Ba6 Bi1 In1 Sb1 (space group P-6, no. 174)
functional: SevenNet-0 (machine-learned potential)
bulk modulus K: 20 GPa

Cu1 Mo1 Nb1 Ru1 (space group F-43m, no. 216)
functional: GGA-PBEsol
density of states within about 0.2 eV of the Fermi energy: 1.296 states/eV per atom
Fermi velocity averaged over the Fermi surface: 2.697 10⁵ m/s

Br3 Mo1 (space group Pm-3m, no. 221)
functional: r2SCAN+SOC
remark: not the ground state; doubtful: the run may have ended in a false, metastable or unconverged electronic or spin state
density of states within about 0.2 eV of the Fermi energy: 1.397 states/eV per atom
largest atomic spin magnetic moment: 0.008 μ_B

O3 Pb1 Sn1 (space group C2/m, no. 12), +1.5% biaxial (001) strain at constant perpendicular cell length
functional: rev-vdW-DF2
strain energy: 4.157 meV atom⁻¹
⟨σ∥⟩ (tension positive): 2.991 GPa

C6H18SSi2 (space group C2/c), at 4 GPa
functional: PET-MAD-S 1.6+D3(BJ) (machine-learned potential)
V/N: 7.8 Å^3/atom
experiment: C6H18SSi2 (C2/c) at ambient pressure: volume 10.43 Å³/atom (100 K, diffraction)

ZrTe (space group Fm-3m)
functional: GGA-PBEsol
bulk modulus K: 96 GPa

Ba4 O10 Sn3 (space group I4/mmm, no. 139)
functional: SevenNet-0 (machine-learned potential)
elastic stiffness c44: 52.74 GPa
Poisson's ratio (Voigt–Reuss–Hill average): 0.269
longitudinal wave velocity of the polycrystalline aggregate: 5.425 km/s
vt (polycrystal): 3.049 km/s
Debye temperature from elastic wave velocities: 403.5 K

PtNb2S4Se2 (space group C2/m), -1.2% biaxial strain in the (010) plane
functional: GFN1-xTB (tight binding)
theoretical energy gap: 0.00 eV